Calculated properties

| crystal | symmetry | case | theory | remark | result | lab value |
|---|---|---|---|---|---|---|
| SnHgCu₂Se₂S₂ | No. 5 | point defect Oᵢ | the study of a defect (r2SCAN, against HSE06's band edges) | - | E_form (mid-gap Fermi level, growth conditions favoring the defect) 2.38 eV; formation energy of the interstitial with the Fermi level at midgap, referenced to the pure element -0.15 eV | - |
| GaNi₅Fe₂(111) slab | No. 69 | - | r2SCAN meta-GGA | - | E_vac − E_F 4.49 eV | - |
| Mo3N2 | R-3m | - | r2SCAN meta-GGA | - | cell volume per atom 11.2 Å³/atom | - |
| Föppl-structure lithium peroxide | - | - | r2SCAN meta-GGA | - | B_0 81 GPa | bulk modulus = 94.77 GPa (powder, synchrotron XRD in a diamond anvil cell to 57 GPa) |
| GdCa₂O₃ | No. 164 | point defect Alᵢ | r2SCAN meta-GGA | - | insertion voltage for a single Al atom -1.34 V; volume occupied by a single inserted Al atom 137.5 Å^3; net spin moment change of the simulation cell after inserting one aluminum atom 0.99 μ_B | - |
| ZnSc₃O(100) slab | No. 221 | - | the study of adsorption in BEEF-vdW (on RPBE's structures) | - | BEEF-vdW ensemble spread of the H* binding energy 0.12 eV | - |
| Mn₇HgBa₁₆I₄₈ | No. 2 | - | r2SCAN+U+rVV10 | - | heat of formation -1.65 eV per atom | - |
| CdHg₂Te₂S | No. 36 | point defect Znᵢ | r2SCAN+rVV10 | - | net spin moment change of the simulation cell after inserting one zinc atom 0.00 μ_B | - |
| diamond-cubic Ge | Fd-3m | - | HSEsol | - | net magnetization 0.00 μ_B/atom | - |
| potassium tetraperoxoniobate | No. 121 | - | r2SCAN meta-GGA | - | area fraction of {001} facets in the Wulff shape 8 % | - |
| Rh₇Mg₄As₆(111) slab | No. 229 | - | RPBE | on the Rh side of (111), next to Rh | RPBE energy barrier for dissociative chemisorption of H₂(g) 0.10 eV; RPBE activation energy for H₂* dissociation 0.19 eV; RPBE transition-state energy for H₂ dissociation 0.10 eV; RPBE dissociative adsorption energy of H₂ (adjacent fragments) -0.11 eV | - |
| chalcopyrite CdSnAs2 | I-42d | - | HSE06+D3 | - | heat of formation -0.13 eV per atom | formation enthalpy = -60.7 kJ/mol, or -0.157 eV/atom |
| Sn3Si | P-4m2 | face: (0 0 1) | a learned potential, on slabs that it relaxed and DFT didn't | - | weighted surface energy ⟨γ⟩ from the Wulff construction (slabs optimised with an ML potential, not with DFT) 0.90 J/m²; relative area of the predominant {hkl} family on the equilibrium crystal shape (ECS), from MLIP-optimized slabs without DFT reoptimization 28 %; flatness of the equilibrium crystal shape from slabs relaxed with a machine-learning potential rather than DFT 1.04; equilibrium morphology elongation (slabs optimised with an ML potential, not with DFT) 1; Wulff particle sphericity Ψ (surface slabs relaxed by a machine-learning force field, not DFT) 0.98; relative area of the {001} form in the equilibrium morphology (slabs optimised with a machine-learning force field, not by DFT) 2 % | - |
| CdTi6N4 | Cmcm | - | GGA-PBEsol | - | shear modulus 115 GPa; elastic modulus (E) 292 GPa | - |
| SiBr₃F | No. 62 | - | r2SCAN meta-GGA | - | heat of formation -1.52 eV per atom | - |
| spinel nickel germanate | - | - | r2SCAN meta-GGA | - | net magnetization 0.00 μ_B/atom | - |
| GaSiO₃ | No. 162 | - | r2SCAN meta-GGA | - | shear modulus 80 GPa; elastic modulus (E) 205 GPa | - |
| Tb(SeO3)F | P21/m | - | HSE06 hybrid DFT | 4f moments left out | net magnetization 0.00 μ_B/atom | - |
| Pt₂AgSe₄ | No. 10 | - | r2SCAN+rVV10 | - | cell volume per atom 22.0 Å³/atom | - |
| W₇Ti | No. 123 | - | r2SCAN, for its lowest face | - | surface energy γ 3.38 J/m²; Φ 4.80 eV | - |
| SbSeS5 | P1 | - | r2SCAN+rVV10 | - | shear modulus 5 GPa; elastic modulus (E) 12 GPa | - |
| Ga₂Ta | No. 63 | - | r2SCAN meta-GGA | - | net magnetization 0.00 μ_B/atom | - |
| strontium plumbate(110) slab | No. 2 | - | r2SCAN meta-GGA | - | surface energy σ 0.74 J/m² | - |
| monticellite (calcium magnesium orthosilicate) | - | - | HSE06 hybrid DFT | - | cell volume per atom 12.2 Å³/atom | volume = 12.24 Å³/atom (diffraction) |
| InSc₃O(110) slab | No. 221 | - | r2SCAN meta-GGA | - | E_vac − E_F 3.28 eV | - |
| AlGeSe3 | P-31m | - | HSE06 hybrid DFT | - | theoretical band gap E_g 2.17 eV | - |
| CsAlTe2 | I4/mcm | - | r2SCAN+rVV10 | - | ρ_calc 4.70 g/cm³; formation energy with respect to competing phases 21 meV atom⁻¹; cohesive energy per atom 3.35 eV per atom | - |
| AlTcTi₂ | No. 225 | - | r2SCAN meta-GGA | - | shear modulus 72 GPa; elastic modulus (E) 188 GPa | - |
| Al₇CuSr₂ | No. 99 | - | r2SCAN+rVV10 | - | theoretical band gap E_g 0.00 eV | - |
| perovskite-type Rh₃YB | No. 221 | compare: elements | GGA-PBEsol | - | GGA-PBEsol atomic volume 14.29 Å³/atom; energy of formation ΔE_f (GGA-PBEsol) -0.780 eV per atom; largest magnetic moment on any atom in GGA-PBEsol 0.00 μ_B | volume = 14.44 Å³/atom (diffraction) |
| BeHg₂Te₃ | No. 44 | - | r2SCAN+rVV10 | - | net magnetization 0.00 μ_B/atom | - |
| Au₅Sr₇ | No. 12 | - | r2SCAN meta-GGA | with spin-orbit coupling | formation energy with respect to competing phases 45 meV atom⁻¹ | - |